{"formula": "TaVNi", "sg": "Amm2, No. 38", "xc": "DFT-PBE", "formation energy per atom [eV/atom]": -0.22}
{"formula": "BaSrCoF6", "sg": "Aea2", "xc": "PBE+U", "unit cell dimension a [Å]": 5.950, "unit-cell parameter b [Å]": 5.955, "c lattice constant [Å]": 17.24}
{"formula": "IrPdSi2", "sg": "Pmn21", "case": "+3% biaxial strain in the (001) plane", "xc": "DFT (r2SCAN)", "unit cell dimension a [Å]": 3.615, "unit-cell parameter b [Å]": 5.611, "c lattice constant [Å]": 5.919, "theoretical density [g cm⁻³]": 9.815, "mean nearest-neighbour distance [Å]": 2.406, "shortest bond length from Ir to its first coordination sphere [Å]": 2.418}
{"formula": "NaLiMn2S4", "sg": "Pmm2, No. 25", "case": "biaxially strained by +1% in the (001) plane", "xc": "DFT-PBE", "remark": "not the ground state", "atomic volume [Å3/atom]": 17.8}
{"formula": "tetragonal zirconium oxide", "case": "uniaxial [001] strain of +3%, laterally clamped", "xc": "DFT-PBEsol", "remark": "without LO-TO splitting", "highest optical phonon frequency at Γ [cm-1]": 634, "measured": "unstrained ZrO2 (tetragonal, P42/nmc): highest zone-centre phonon = 648 cm⁻¹ (powder, Raman spectroscopy)"}
{"formula": "HfV3Nb2N6", "sg": "P3m1, No. 156", "xc": "DFT-PBE", "remark": "doubtful: it includes the strain energy of another functional's geometry", "formation energy per atom [eV/atom]": -1.12}
{"formula": "Sc2GaN3", "sg": "C2/c, No. 15", "xc": "DFT-PBE", "atomic volume [Å3/atom]": 11.0}
{"formula": "LiMnSiO4", "sg": "P212121", "xc": "PBE+U", "unit cell dimension a [Å]": 4.807, "unit-cell parameter b [Å]": 6.018, "c lattice constant [Å]": 10.04}
{"formula": "AlGaS3", "sg": "R32, No. 155", "xc": "DFT (LDA)", "wavenumber of the lowest-lying optical phonon at the Brillouin zone centre (negative if imaginary) [cm-1]": 100.1}
{"formula": "TaZr2NbSi4", "sg": "Pmmm, No. 47", "xc": "DFT-PBE", "electronic density of states near the Fermi level (within about 0.2 eV) [states/eV per atom]": 0.526}
{"formula": "TiTaCo8Cu2", "sg": "R3m, No. 160", "xc": "DFT-PBEsol", "electronic density of states near the Fermi level (within about 0.4 eV) [states/eV per atom]": 1.250, "spin polarization ratio near the Fermi energy [%]": -47.73, "maximum spin magnetic moment on a single atom [Bohr magnetons]": 0.973}
{"formula": "Nb3Ru2Al7", "sg": "Fmmm, No. 69", "xc": "PET-OMat-S (machine-learned potential)", "G_VRH [GPa]": 38.36, "Young's modulus (Voigt–Reuss–Hill average) [GPa]": 106.3, "Poisson's ratio (Voigt–Reuss–Hill average)": 0.385, "polycrystalline longitudinal sound velocity [km s⁻¹]": 5.914, "transverse elastic wave velocity in the polycrystal [km s⁻¹]": 2.558, "Debye temperature from elastic constants [K]": 342.8}
{"formula": "alpha-tungsten monocarbide", "case": "lattice parameters set to WN values", "xc": "DFT-PBEsol", "remark": "without LO-TO splitting", "highest optical phonon frequency at Γ [cm-1]": 631}
{"formula": "CaFCl", "sg": "P63/mmc", "case": "+2% biaxial strain in the (11-20) plane, other dimensions held", "xc": "DFT-PBE", "mean nearest-neighbour distance [Å]": 2.562, "shortest bond length from Cl to its first coordination sphere [Å]": 3.110, "longest center-to-vertex distance in the Cl coordination polyhedron [Å]": 3.194}
{"formula": "GaAlP2", "sg": "P3m1", "xc": "SCAN", "atomic volume [Å3/atom]": 20.5}
{"formula": "B2AsSb", "sg": "P3m1", "xc": "GW (G₀W₀@PBEsol)", "calculated energy band gap [eV]": 1.13}
{"formula": "B1 magnesium telluride", "xc": "BLYP+D3(BJ)", "K0 [GPa]": 56}
{"formula": "Al4Se3S", "sg": "Cm, No. 8", "xc": "r²SCAN+D3(BJ)", "remark": "doubtful", "electron effective mass [m_0]": 0.47}
{"formula": "In2AlP2As", "sg": "P-3m1", "xc": "PET-MAD-S 1.6 (machine-learned potential)", "atomic volume [Å3/atom]": 19.8}
{"formula": "VNbS4", "sg": "Cmmm, No. 65", "case": "external pressure of 2 GPa", "xc": "DFT-PBEsol", "unit cell dimension a [Å]": 8.175, "unit-cell parameter b [Å]": 8.235, "c lattice constant [Å]": 3.195, "theoretical density [g cm⁻³]": 4.202, "mean nearest-neighbour distance [Å]": 2.318, "shortest bond length from Nb to its first coordination sphere [Å]": 2.390}
{"formula": "NaAg2", "sg": "Fd-3m, No. 227", "xc": "vdW-DF-cx", "remark": "without LO-TO splitting", "highest optical phonon frequency at Γ [cm-1]": 233}
{"formula": "BeF2", "sg": "P6222", "xc": "DFT-PBE", "E − E(P3121) [meV atom⁻¹]": 0.73}
{"formula": "HgCdSe2", "sg": "P3m1, No. 156", "xc": "PBEsol+D3(BJ)", "remark": "without LO-TO splitting", "highest optical phonon frequency at Γ [cm-1]": 191}
{"formula": "Na2Zn2CSe", "sg": "P4mm, No. 99", "case": "uniaxially strained by -2.4% along [001]", "xc": "vdW-DF-cx", "harmonic mean of the directional hole effective masses [m_0]": 0.804}
{"formula": "NiPtAg6Cu8", "sg": "Pm, No. 6", "case": "biaxially strained by -1.2% in the (010) plane", "xc": "DFT-PBEsol", "electronic density of states near the Fermi level (within about 0.4 eV) [states/eV per atom]": 0.390, "avg. in-plane stress (+ = tension) [GPa]": -2.484}
{"formula": "bismuth selenide chloride", "sg": "Pnma, No. 62", "xc": "DFT-PBE", "longest center-to-vertex distance in the Bi coordination polyhedron [Å]": 3.024}
{"formula": "zinc-blende SiGe", "xc": "SCAN", "harmonic mean of the directional hole effective masses [m_0]": 0.160}
{"formula": "Hf3ZrO8", "sg": "P1, No. 1", "xc": "DFT-PBEsol", "remark": "doubtful: it includes the strain energy of another functional's geometry", "formation energy per atom [eV/atom]": -3.54}
{"formula": "LaPt3B", "sg": "P6/mmm, No. 191", "xc": "PET-OMat-S (machine-learned potential)", "atomic volume [Å3/atom]": 17.6}
{"formula": "zinc-blende magnesium selenide", "sg": "F-43m, No. 216", "xc": "DFT (LDA)", "remark": "without LO-TO splitting", "highest optical phonon frequency at Γ [cm-1]": 279}
{"formula": "TaMnB2", "sg": "Amm2, No. 38", "xc": "PET-OMat-S (machine-learned potential)", "remark": "without LO-TO splitting", "highest optical phonon frequency at Γ [cm-1]": 765}
{"formula": "rock-salt baria", "sg": "Fm-3m, No. 225", "xc": "PBE0@PBE", "calculated lowest direct bandgap [eV]": 4.304, "measured": "smallest direct gap = 3.98 eV (NaCl type, single crystal, 2 K, direct gap at X point)"}